First-principles data

Formula & Space group & System & expt. & Method & Remark & Result \\
\hline
SnCdNaKS4 & #82 & - & - & PET-OMat-S (machine-learned potential) & - & volume per atom 28.1 Å^3/atom \\
VTe & #63 & -1% biaxial strain in the (001) plane & - & HSE12s & - & magnetization M 0.00 μB/atom \\
Ni2Se3 & R-3 & - & - & MS-PBEl & - & computed band gap 0.00 eV \\
ReSTe & #8 & - & - & rev-vdW-DF2 & - & DOS near E_F (about ±0.4 eV) 0.352 states/eV per atom \\
V3TaTi2C4 & #164 & - & - & AM05 & - & magnetization M 0.18 μB/atom \\
As2O3 & P63mc & at 12 GPa & As2O3 (P21/c) at ambient pressure: volume = 15.41 Å³/atom (diffraction) & CHGNet 0.3.0 (machine-learned potential) & - & volume per atom 10.8 Å^3/atom \\
Pd6MnNb & #123 & at 10 GPa & - & r²SCAN & - & transverse elastic wave velocity in the polycrystal 2.965 km s⁻¹; Θ_D (elastic) 406.2 K \\
NiCo2Fe & #139 & - & - & PBEsol & - & magnetization M 1.59 μB/atom \\
MoVP2 & #194 & - & - & r²SCAN & - & E_form -0.82 eV atom⁻¹ \\
Al3Cu2Ag & #164 & - & - & PBEsol & - & DOS near E_F (about ±0.2 eV) 0.334 states/eV per atom \\
Sc2TiCu & P4/mmm & -1.5% uniaxial strain along [001], other dimensions held & - & PET-MAD-S 1.6 (machine-learned potential) & - & strain energy per atom 1.418 meV atom⁻¹; applied uniaxial stress (σ > 0 for tension) -1.591 GPa \\
AlGa4PN6 & #146 & - & - & r²SCAN+rVV10 & - & harmonic mean of the directional hole effective masses 1.225 m_e \\
CoIr2Nb & #123 & - & - & LDA & doubtful: it includes the strain energy of another functional's geometry & E_form -0.49 eV atom⁻¹ \\
RuW & #221 & - & - & HSE06 & - & volume per atom 14.9 Å^3/atom \\
RhRb3O4 & #139 & -2% uniaxial strain along [100] & - & PBEsol+DMFT & - & largest instantaneous d-electron local moment 1.436 Bohr magnetons \\
Al2InAgO4 & #187 & - & - & RPA@r²SCAN & - & E_form -2.32 eV atom⁻¹ \\
WLuBa2O6 & #123 & +1% uniaxial strain along [100] & - & PBEsol & - & volume per atom 14.4 Å^3/atom \\
BaP2HfO6 & R-3 & - & - & HSE06 & - & average electron effective mass 0.72 m_e \\
C6H15Cl3CuN2O & #33 & at 1 GPa & - & CHGNet 0.3.0+D3(BJ) (machine-learned potential) & - & lowest optical-branch frequency at the BZ center (negative for an imaginary mode) 20.42 cm^-1 \\
Sb2AuTe4 & #156 & - & - & r²SCAN+rVV10 & - & computed band gap 0.00 eV \\
AuS2Cl & #20 & - & - & rev-vdW-DF2 & - & volume per atom 24.5 Å^3/atom \\
Ca2CrO4 & I4/mmm & spins ferromagnetic & - & r²SCAN & doubtful: it includes the strain energy of another functional's geometry & E_form -2.83 eV atom⁻¹ \\
TiW2S5Te & #8 & +1% biaxial strain in the (001) plane, other dimensions held & - & rev-vdW-DF2 & - & strain energy per atom 1.752 meV atom⁻¹; mean in-plane normal stress in the tension-positive convention 1.369 GPa \\
Ni3Nb & #194 & - & - & SevenNet-0 (machine-learned potential) & - & G_VRH 46.57 GPa; VRH Young's modulus 130.9 GPa; energy relative to the P21/m phase -18.78 meV atom⁻¹; polycrystalline Poisson's ratio ν (Hill average) 0.406; longitudinal sound speed in the polycrystalline material 5.683 km s⁻¹; transverse elastic wave velocity in the polycrystal 2.266 km s⁻¹ \\